DFT results

At the GGA-PBEsol level, In₂Al₂SbAs₃ (Cm) shows a Hill-averaged shear modulus GH of 30.00 GPa, an aggregate Young's modulus Y (VRH) of 76.90 GPa, a Poisson's ratio (Voigt–Reuss–Hill average) of 0.282, a Vickers hardness (empirical model) of 4.529 GPa and a longitudinal wave velocity of the polycrystalline aggregate of 4.499 km/s.
At the PET-OMat-S (machine-learned potential) level, BaSrLa₂Au₈ (Immm) shows a Hill-averaged shear modulus GH of 12.72 GPa, an aggregate Young's modulus Y (VRH) of 35.32 GPa, a highest Gamma-point phonon wavenumber of the calculated cell of 126.6 1/cm, an enthalpy of mixing ΔH_mix from the P6/mmm end members BaLaAu₄ and SrLaAu₄ of 3.110 meV atom⁻¹, a Poisson's ratio (Voigt–Reuss–Hill average) of 0.389 and a longitudinal wave velocity of the polycrystalline aggregate of 2.538 km/s.
According to GGA-PBEsol, V4LiCuC2 (P-6m2) has a Hill-averaged shear modulus GH of 36.79 GPa, an aggregate Young's modulus Y (VRH) of 99.88 GPa, a C11 of 259.6 GPa, a C12 of 95.92 GPa, a C13 of 51.76 GPa and a C33 of 169.8 GPa.
According to PET-OMat-S (machine-learned potential), Ti₂GaB₆ (R-3m) has a Hill-averaged shear modulus GH of 173.9 GPa, an aggregate Young's modulus Y (VRH) of 420.6 GPa, a C11 of 561.1 GPa, a C12 of 126.0 GPa, a C13 of 107.6 GPa and a C33 of 394.9 GPa.
At the MACE-MPA-0 (machine-learned potential) level, MgPt6Si (P4/mmm) shows a Hill-averaged shear modulus GH of 66.99 GPa, an aggregate Young's modulus Y (VRH) of 181.6 GPa, a C11 of 256.3 GPa, a C12 of 187.1 GPa, a C13 of 179.1 GPa and a C33 of 280.4 GPa.
At the rVV10 level, PoTeSe₄ (P2/m) shows a Hill-averaged shear modulus GH of 15.23 GPa, an aggregate Young's modulus Y (VRH) of 39.62 GPa, a highest Gamma-point phonon wavenumber of the calculated cell of 195.1 1/cm, an enthalpy of mixing ΔH_mix from the R-3m end members TeSe₂ and PoSe₂ of 1.561 meV atom⁻¹ and a Poisson's ratio (Voigt–Reuss–Hill average) of 0.301.
At the PET-OMat-S (machine-learned potential) level, TiTa5C6 (P-3m1) shows a Hill-averaged shear modulus GH of 179.9 GPa, an aggregate Young's modulus Y (VRH) of 450.6 GPa, a C11 of 535.1 GPa, a C12 of 175.8 GPa, a C13 of 204.4 GPa and a C33 of 495.3 GPa. In the lab, TiTa5C6 (alloy, Fm-3m) shows a Young's modulus of 544 GPa.
According to PET-MAD-S 1.6+D3(BJ) (machine-learned potential), In₂Al₂AsBi₃ (P3m1) has a Hill-averaged shear modulus GH of 21.66 GPa, an aggregate Young's modulus Y (VRH) of 56.13 GPa, a C11 of 76.41 GPa, a C12 of 33.83 GPa, a C13 of 24.77 GPa and a C33 of 93.31 GPa.